K₆B₂As₃P in P1
functional: r2SCAN
directional harmonic mean hole mass ⟨1/mh*⟩⁻¹: 1.066 m_0
highest Γ-point phonon frequency of the simulation cell: 1070 cm⁻¹
E_mix (ref. K₃BP₂ and K₃BAs₂, both C2/c): 0.214 meV per atom

NbAgGa₂ in P4/mmm
functional: r2SCAN
ρ(300 K): 10.4 μΩ-cm

Sc₂HfTe₄ in Cmmm
functional: HSE12
density of electronic states g(E) within roughly 0.2 eV on either side of the Fermi level: 0.395 states/eV per atom

K₂Na₂HfTe₄ in C222
functional: rev-vdW-DF2
directional harmonic mean hole mass ⟨1/mh*⟩⁻¹: 0.828 m_0

CoNiZn₂ in P4/mmm
functional: r2SCAN+SOC
density of electronic states g(E) within roughly 0.2 eV on either side of the Fermi level: 0.562 states/eV per atom

wurtzite MgTe in P6₃mc, (0001) plane strained biaxially by +0.75%
functional: r2SCAN
remark: without LO-TO splitting
top zone-centre optical mode: 263 cm⁻¹

InHCl in Immm, with the lattice vectors of InHBr
functional: DSH
theoretical direct gap Eg,dir: 3.452 eV

PdSe₂Cl₆ in P1̄, 4 GPa
functional: rVV10
volume: 22.9 Å^3/atom
expt.: PdSe2Cl6 (C2/c) at ambient pressure: volume 26.91 Å³/atom (diffraction)